- Zr₄ZnC₂ (#63): DFT (r2SCAN) incompressibility 154 GPa
- Sc₉Ga₃O₂ (#164): DFT (r2SCAN) average volume per atom 17.8 Å^3/atom
- LaZn₃Ge (#107): DFT (r2SCAN) mass density 7.03 g/cc, atomization energy per atom 2.98 eV atom⁻¹, DOS at E_F 0.257 per eV per atom
- Hg₂CdSeS₂(100) surface (#36): DFT (r2SCAN) E_vac − E_VBM 5.37 eV
- cubic strontium tin oxide(100) surface (#221): DD-RSH-CAM, as a correction to r2SCAN (remark: from the mean of two faces 0.8 eV apart) depth of the DD-RSH-CAM conduction band minimum below the vacuum level 1.92 eV, ionisation energy of the most stable surface (DD-RSH-CAM) 6.58 eV; vs experiment: SrSnO3 (Pnma): ionisation energy 7.923 eV (film, 11 nm, in situ UPS)
- SrLaMgRuO₆(112̄) surface (#7): DFT (r2SCAN) (remark: may be polar) γ_surf 1.52 J m-2
- YRu₂SiC(110) surface (#63): r2SCAN+rVV10 E_vac − E_F 3.31 eV
- TbWB₄ (#55): hybrid DFT (HSE06) (remark: 4f levels left out) theoretical smallest direct gap 0.52 eV, theoretical band-gap energy (incl. SOC) 0.39 eV